At the PBE level, Hf4Ti4Si5 (Cmmm) (+1.5% isotropic strain within the (001) plane) shows an electronic DOS in a window of about ±0.4 eV centered on the Fermi energy of 0.905 states/eV per atom, a ΔE vs. the undeformed cell of 4.189 meV/atom and an avg. in-plane stress (+ = tension) of 2.422 GPa. At the PBE level, B4 ZnO shows a total energy with respect to the P42/mnm structure of -23.19 meV/atom. At the PBE level, Al4P2AsSb (Pm) shows an aggregate compressional wave velocity V_P of 6.106 km s⁻¹, an aggregate shear-wave velocity V_S of 3.496 km s⁻¹ and a Θ_D (elastic) of 402.8 K. At the rev-vdW-DF2 level, Sn2Pb2SSe3 (Pm) shows a volumetric mass density of 6.925 g/cm^3, a ⟨d_NN⟩ of 2.785 Å, a lattice parameter along the a axis of 4.397 Å, a unit cell dimension b of 4.257 Å, a c of 11.80 Å and a conventional unit cell angle β of 90.11 degrees. At the PBE+D3(BJ) level, In3TeSeS (Cm) (+2% biaxial strain in the (100) plane) shows an atomic volume of 31.6 Å^3/atom. According to PBE, MgCdNF (P3m1) (6 GPa) has a calculated energy gap of 0.00 eV. According to GLLB-SC, In5AlSb6 (P-4m2) (6 GPa) has a harmonic mean of the directional hole effective masses of 0.110 m_0. At the PBE level, Sr2HfTiO6 (I4/m) shows an atomic volume of 13.1 Å^3/atom. At the PBEsol level, Ni3Al4 (C2/m) (ε_[010] = +1%, uniaxial) shows a calculated energy gap of 0.00 eV. At the PBE+D3(BJ) level, zinc-blende AlAs (F-43m) (remark: without LO-TO splitting) shows a top zone-centre optical mode of 359 cm-1. Experimentally, AlAs (F-43m) has a highest zone-centre phonon of 363 cm⁻¹ (zinc blende, Raman). According to SCAN, Pb2In (I4/mmm) has a calculated energy gap of 0.00 eV. At the PBE level, SrSi2 (P-3m1) shows a Θ_D (elastic) of 364.0 K. Experimentally, SrSi2 (P4332) has a Debye temperature of 380 K (polycrystal, from elastic constants, quoted from Hashimoto et al.). According to PBEsol, Ruddlesden–Popper Li2La2Ti3O10 has a harmonic mean of the directional hole effective masses of 1.450 m_0. At the PBE level, LaBe (Pm-3m) shows a calculated energy gap of 0.00 eV. According to Tersoff (force field), 3C-SiC (+1% isotropic strain within the (111) plane) has a ΔE vs. the undeformed cell of 3.556 meV/atom and an avg. in-plane stress (+ = tension) of 5.722 GPa. At the PBEsol level, K3Re2OBr10 (I4/mmm) (ε_[001] = -3%, uniaxial) shows a ⟨ε_⊥⟩ of 1.373 %. According to GFN1-xTB (tight binding), FeB3N4 (P-6m2) (1.5 GPa) has an electronic DOS in a window of about ±0.2 eV centered on the Fermi energy of 0.139 states/eV per atom. At the WC level, BeTe (F-43m) shows a calculated energy gap of 1.83 eV. Measurements on BeTe (F-43m) find a band gap of 2.8 eV (indirect). According to PBEsol, Pb2SSe (P4/mmm) has a Θ_D (elastic) of 218.2 K. According to GW (G0W0 from PBE), Ru4GeSi3 (R3) (+2.4% axial strain along [0001] at fixed cross-section) (remark: doubtful: the step to a band edge, which was taken from another method's bands, may not hold here) has a calculated energy gap of 0.27 eV. According to rev-vdW-DF2, RuRh (P2/m) (+2.25% isotropic strain within the (010) plane) has a DOS(E_F) of 1.188 states/eV per atom. At the PET-OMat-S (machine-learned potential) level, CuCoNi2 (P-6m2) (remark: without LO-TO splitting) shows a top zone-centre optical mode of 290 cm-1. At the PBEsol level, Ga5AlP6 (P3m1) shows a harmonic mean of the directional hole effective masses of 0.229 m_0. At the rev-vdW-DF2 level, In2GaSeS3 (P3m1) (ε_[11-20] = +1.5%, uniaxial) shows an atomic volume of 25.2 Å^3/atom. At the SCAN level, HfMo3N4 (P2/m) shows an electronic DOS in a window of about ±0.2 eV centered on the Fermi energy of 0.422 states/eV per atom. According to revPBE+D3(BJ), Ga2PAs (Pmn21) has an average electron effective mass of 0.17 m_0. According to PBEsol, a 2D form of AsP (under an in-plane biaxial strain of -0.75%) has a ⟨d_NN⟩ of 2.289 Å, a thickness between the outermost atoms of 2.393 Å, a shortest P–neighbor distance in the first coordination shell of 2.203 Å and a maximum first-shell bond length around phosphorus of 2.374 Å. At the GW (G0W0 from PBE) level, GaAl3N2P2 (Pm) shows a calculated minimum direct energy gap of 1.758 eV. At the PBE level, HfTa2NbC4 (I4/mmm) (+2.25% isotropic strain within the (110) plane) shows an electronic DOS in a window of about ±0.2 eV centered on the Fermi energy of 0.302 states/eV per atom. At the SCAN level, TiHf2NbO8 (Pmmm) (-2.4% isotropic strain within the (100) plane) (remark: doubtful) shows an electronic DOS in a window of about ±0.4 eV centered on the Fermi energy of 0.266 states/eV per atom and a spin polarisation near the Fermi level of 41.27 %. According to revPBE, rock-salt TiN (Fm-3m) (-1.5% biaxial strain in the (001) plane) (remark: without LO-TO splitting) has a top zone-centre optical mode of 539 cm-1. According to PBE, Ti7V (P-6m2) has an electronic DOS in a window of about ±0.2 eV centered on the Fermi energy of 1.377 states/eV per atom.